Calculated properties

1. HfNb2TiO8 [Pm, monoclinic], +1.2% uniaxial strain along [100]: SevenNet-0 (machine-learned potential) E_strain 0.574 meV/atom, tension-positive uniaxial stress 1.321 GPa
2. ordered CoSi0.5Ge0.5 [P4/mmm, tetragonal], -2% uniaxial strain along [110]: LDA calculated energy band gap 0.00 eV
3. ordered GaSe0.875S0.125 [P3m1, trigonal], -1.2% biaxial strain in the (0001) plane: HSE06@PBE calculated energy band gap 1.81 eV
4. ordered SnS1.25Te0.75 [Cm, monoclinic], +1.5% biaxial strain in the (100) plane: PBE+D3(BJ) maximum first-shell bond length around sulfur 2.697 angstrom, (100) out-of-plane strain -1.537 %
5. Ga2AlSb3 [P3m1]: r2SCAN volume per atom 29.0 Å³/atom
6. LaYSc2O6 [P-6m2]: PBE lattice parameter along the a axis 3.676 angstrom, c-axis lattice parameter 24.81 angstrom, crystal density 4.732 g/cc, average nearest-neighbor distance ⟨dNN⟩ 2.130 angstrom
7. CSi5 [Imm2, orthorhombic], at 2 GPa: PBEsol DOS near EF (about ±0.2 eV) 0.085 states/eV per atom
8. Al2O3 (alumina) [C2/m, monoclinic], at 7.5 GPa: PBEsol lattice parameter along the a axis 11.60 angstrom, unit cell dimension b 2.889 angstrom, c-axis lattice parameter 5.594 angstrom, crystal density 3.726 g/cc, average nearest-neighbor distance ⟨dNN⟩ 1.774 angstrom, shortest interatomic distance involving Al 1.748 angstrom; vs observed: Al2O3 (C2/m): a = 11.86, c = 5.63 Å (powder, X-ray diffraction, on the paper's own axes); Al2O3 (θ, monoclinic, C2/m) at ambient pressure: density = 3.56 g/cm³
9. ordered Ga0.5Al0.5N [Pmn21, orthorhombic]: SevenNet-l3i5+D3(BJ) (machine-learned potential) formation energy from the elements -1.08 eV/atom
10. ZrCoBi [F-43m]: r2SCAN volume per atom 19.7 Å³/atom
11. cubic lanthanum aluminate [Pm-3m, cubic], +2.25% shear strain between [001] and [110]: PBEsol lowest ω_opt(Γ) (< 0 if imaginary) 138.2 cm⁻¹
12. InGaAlN3 [P3m1, trigonal]: HSE06@PBE calculated smallest direct gap 1.558 eV
13. W6Cr7 [R-3m, rhombohedral]: PBE (remark: doubtful: the average over energy may be far from the value at the Fermi level itself, and can even change the other way) DOS near EF (about ±0.4 eV) 1.064 states/eV per atom
14. SrAl2ZrO6 [Imm2, orthorhombic], +1.6% biaxial strain in the (001) plane, other dimensions held: PBE effective mass of electrons 1.30 m0
15. Cd3SSe2 [R3, rhombohedral], +3% biaxial strain in the (0001) plane: r2SCAN effective mass of electrons 0.11 m0
16. PbWSe4 [P2/m, monoclinic]: rev-vdW-DF2 formation energy from the elements -0.23 eV/atom
17. ordered CdS0.5Se0.5 [Pm, monoclinic], -1.5% uniaxial strain along [100]: Stillinger-Weber (force field) volume per atom 26.0 Å³/atom
18. WP (tungsten phosphide) [P-6m2, hexagonal]: r2SCAN volume per atom 14.5 Å³/atom; vs observed: WP (Pnma): volume = 14.39 Å³/atom (diffraction)
19. ordered Sn0.125Ge0.875 [P3m1, trigonal]: PET-OMAD-S (machine-learned potential) volume per atom 24.2 Å³/atom
20. β-sodium thioantimonate, at 1 GPa: PET-MAD-S 1.6 (machine-learned potential) volume per atom 22.1 Å³/atom; vs observed: Na3SbS4 (P-421c) at ambient pressure: volume = 23.39 Å³/atom (diffraction)
21. VSeTe, sheet, +3% uniaxial strain along a shortest lattice vector: PBEsol net magnetic moment μ 0.33 μB/atom
22. TiSiO4 (titanium orthosilicate) [Pmc21, orthorhombic]: MACE-MPA-0 (machine-learned potential) volume per atom 18.6 Å³/atom
23. 1:2 ordered perovskite barium magnesium niobate: rVV10 calculated smallest direct gap 3.084 eV
24. TiSTe, sheet, -0.75% uniaxial strain in its plane, at right angles to a shortest lattice vector: PET-OMat-S (machine-learned potential) E_strain 0.342 meV/atom, uniaxial membrane stress (negative in compression) -0.406 N/m
25. tetragonal gamma-lithium aluminate, +1% biaxial strain in the (001) plane: PBE directionally averaged hole effective mass (harmonic mean) 2.529 m0
26. kalsilite (KAlSiO4) [P63, hexagonal], +2% biaxial strain in the (0001) plane: PBE calculated smallest direct gap 4.555 eV
27. ScInGaN3 [Imm2, orthorhombic], +2.4% biaxial strain in the (001) plane, other dimensions held: PBEsol average nearest-neighbor distance ⟨dNN⟩ 2.076 angstrom, minimum first-shell coordination distance d_min of Ga 2.023 angstrom, maximum first-shell bond length around gallium 2.027 angstrom
28. zinc-blende boron nitride, at 3 GPa: r2SCAN static εr 6.9; vs observed: BN (F-43m) at ambient pressure: static permittivity = 7.1 (300 K, infrared reflectivity)
29. Ta5VC2N4 [Cm, monoclinic]: PET-OMat-S (machine-learned potential) bulk modulus K 292 GPa
30. ZrVN2 [P-6m2], on the lattice of ZrTiN2: PBE calculated energy band gap 0.00 eV
31. Ag2Li2Ta3NbO12 [R3, rhombohedral], -0.8% biaxial strain in the (0001) plane: PBEsol lattice parameter along the a axis 5.297 angstrom, c-axis lattice parameter 27.91 angstrom, crystal density 7.768 g/cc, average nearest-neighbor distance ⟨dNN⟩ 1.982 angstrom, minimum first-shell coordination distance d_min of Li 2.132 angstrom, maximum first-shell bond length around lithium 2.260 angstrom
32. LuScO3 (lutetium scandate) [P2/m, monoclinic]: PBEsol formation energy from the elements -3.73 eV/atom